DFT results

* C₆H₆S₆ in P2₁/c, at 3 GPa: rVV10 V/N 11.8 Å³/atom; vs observed: C6H6S6 (P21/c) at ambient pressure: volume = 13.81 Å³/atom (293 K, diffraction)